Computed values

CdHg4Te5 (R3m) / r²SCAN+D4 / calculated Eg: 0.0 eV [measured: CdHg4Te5 (alloy, F-43m): band gap = 0.15 eV (295 K, standard empirical value)]
Ba2MoCuN (P4/mmm) / HSE06 / calculated Eg: 0.0 eV